Calculated properties

a (010)-oriented PtNi2 surface in P21/m (film thickness 4.0 Å) was studied in PBE (remark: doubtful), where its DOS within ~0.2 eV of E_F equals 1.840 states/eV per atom.
Within PBE, the (001) surface of rock-salt YSe in Fm-3m (11.4 Å film) is found to have a DOS within ~0.2 eV of E_F of 0.489 states/eV per atom.
Within PBE, Fe2O3 in R-3c is found to have a DOS within ~0.2 eV of E_F of 0.776 states/eV per atom, a spin polarisation in the vicinity of the Fermi level of -99.33 % and a highest spin moment of any atom of 0.937 μB. When it is measured, the ordered moment is 5 μB (α, corundum, for Fe).
a (11-20)-oriented Ba2N surface in R-3m (film thickness 10.1 Å) was studied in r2SCAN+D3(BJ)+SOC, where its DOS within ~0.2 eV of E_F equals 0.413 states/eV per atom.
a (11-20)-oriented Ge3C surface in R3m (film thickness 5.4 Å) was studied in PBE, where its DOS within ~0.2 eV of E_F equals 0.426 states/eV per atom.
Within PBE, a (001)-oriented AgFeAs surface in P4/nmm (film thickness 18.3 Å) (remark: doubtful) is found to have a DOS within ~0.2 eV of E_F of 0.483 states/eV per atom.
A (001)-oriented film of HfPdSi (approximately 11 Å thick, with Pb on the outermost Si sites) was studied in WC, where its DOS within ~0.2 eV of E_F equals 0.536 states/eV per atom.
Within LDA, AuTlSe2 in I-4m2 is found to have a DOS within ~0.2 eV of E_F of 0.757 states/eV per atom and a mean Fermi speed of 3.991 10⁵ m/s.
Within PBE, CoZn in P63/mmc is found to have a DOS within ~0.2 eV of E_F of 1.071 states/eV per atom, a spin polarisation in the vicinity of the Fermi level of -63.95 % and a highest spin moment of any atom of 1.416 μB.
a (111)-oriented bcc Mo surface (film thickness 4.5 Å) was studied in PBE (remark: doubtful), where its DOS within ~0.2 eV of E_F equals 0.660 states/eV per atom.
Within r2SCAN+rVV10, a (100)-oriented PtNiAl2 surface in P21 (film thickness 4.7 Å) is found to have a DOS within ~0.2 eV of E_F of 0.511 states/eV per atom.
Within PBE, a (100)-oriented W3GeSi5 surface in Fmm2 (film thickness 4.6 Å) is found to have a DOS within ~0.2 eV of E_F of 0.737 states/eV per atom.
The (110) surface of CrAu4 in I4/m (13.8 Å film) was studied in LDA, where its DOS within ~0.2 eV of E_F equals 0.541 states/eV per atom, its spin polarisation in the vicinity of the Fermi level equals 36.81 % and its highest spin moment of any atom equals 3.470 μB.
The (110) surface of Y2PtZn in P4/mmm (12.6 Å film) was studied in LDA, where its DOS within ~0.2 eV of E_F equals 0.695 states/eV per atom.
Within PBEsol, a (010)-oriented beta-ZrSi surface in Cmcm (film thickness 19.9 Å) is found to have a DOS within ~0.2 eV of E_F of 0.577 states/eV per atom.
AuCuSn2 in P-3m1 was studied in PBE, where its DOS within ~0.2 eV of E_F equals 0.326 states/eV per atom, its mean Fermi speed equals 11.45 10⁵ m/s, its Voigt–Reuss–Hill shear modulus equals 23.48 GPa, its VRH-averaged elastic modulus E equals 63.63 GPa, its c11 equals 91.80 GPa and its c12 equals 66.16 GPa.
Within r2SCAN, a (001)-oriented ZrB12 surface in Fm-3m (film thickness 11.1 Å) is found to have a DOS within ~0.2 eV of E_F of 0.150 states/eV per atom.
a (11-20)-oriented θ-TaN surface in P-6m2 (film thickness 10.2 Å) was studied in revPBE, where its DOS within ~0.2 eV of E_F equals 0.415 states/eV per atom.
A freestanding sheet of TiSTe in P3m1 (layer number N = 1) was studied in rVV10 (remark: doubtful), where its DOS within ~0.2 eV of E_F equals 0.394 states/eV per atom.
Within optB88-vdW, a (001)-oriented HfMo2Si6 surface in C222 (film thickness 6.5 Å) is found to have a DOS within ~0.2 eV of E_F of 0.536 states/eV per atom.
Within PBE, WN in P63/mmc is found to have a DOS within ~0.2 eV of E_F of 0.394 states/eV per atom and a mean Fermi speed of 8.097 10⁵ m/s.
O'3-NaNiO2 was studied in PBEsol, where its DOS within ~0.2 eV of E_F equals 0.251 states/eV per atom, its mean Fermi speed equals 1.375 10⁵ m/s, its spin polarisation in the vicinity of the Fermi level equals 87.06 % and its highest spin moment of any atom equals 0.701 μB. When NaNiO2 (C2/m) is measured, the ordered moment is 1 μB (monoclinic Jahn-Teller distorted layered structure, powder, for Ni, neutron diffraction).
Within r2SCAN, the (010) surface of TiAl2 in Cmmm (12.1 Å film) is found to have a DOS within ~0.2 eV of E_F of 0.444 states/eV per atom.
Within PBE, a (001)-oriented film of ZrC (approximately 9 Å thick, with Hf on the outermost Zr sites) is found to have a DOS within ~0.2 eV of E_F of 0.158 states/eV per atom.